* alpha-BiTaO₄, on the r2SCAN structure: HSE06 calculated VBM–CBM gap 4.5 eV; vs experimental value: BiTaO4 (P-1): band gap = 3.06 eV (powder, UV-vis diffuse reflectance)
* FeOCl [Pmmn], on the r2SCAN+U+rVV10 structure: CAM-B3LYP calculated VBM–CBM gap 5.9 eV; vs experimental value: band gap = 1.9 eV
* TlAsSe2 [P21/c]: r2SCANh calculated VBM–CBM gap 1.8 eV
* RbBiGeS₄ [P2₁/c], on the r2SCAN+rVV10 structure: G₀W₀@r2SCAN calculated VBM–CBM gap 3.0 eV; vs experimental value: RbBiGeS4 (monoclinic): band gap = 2.23 eV
* yellow-phase CsPbI₃: HSE06 calculated VBM–CBM gap 3.2 eV
* NbI₅ [P1̄], on the r2SCAN+rVV10 structure: DD-r2SCANH with spin-orbit coupling calculated VBM–CBM gap 1.1 eV; vs experimental value: NbI5 (phase not stated): band gap = 1.0 eV
* CsCu2I3 [Cmcm]: r2SCAN0 calculated VBM–CBM gap 4.3 eV
* AgAsSe₂ [R3̄m]: BLYP calculated VBM–CBM gap 0.0 eV; vs experimental value: AgAsSe2 (rocksalt (B1), Fm-3m): band gap = 0.9 eV
* OsSb2 [Pnnm]: B3LYP calculated VBM–CBM gap 1.2 eV; vs experimental value: band gap = 0.2 eV
* SbF₃ [Ama2]: HSE06 calculated VBM–CBM gap 5.8 eV; vs experimental value: optical gap = 4.3 eV (UV-vis-NIR absorption edge)
* Ru₂VGe [Fm3̄m]: revPBE calculated VBM–CBM gap 0.0 eV
* rock-salt EuS [Fm-3m]: r2SCAN0 calculated VBM–CBM gap 1.7 eV; vs experimental value: band gap = 1.64 eV (optical absorption edge)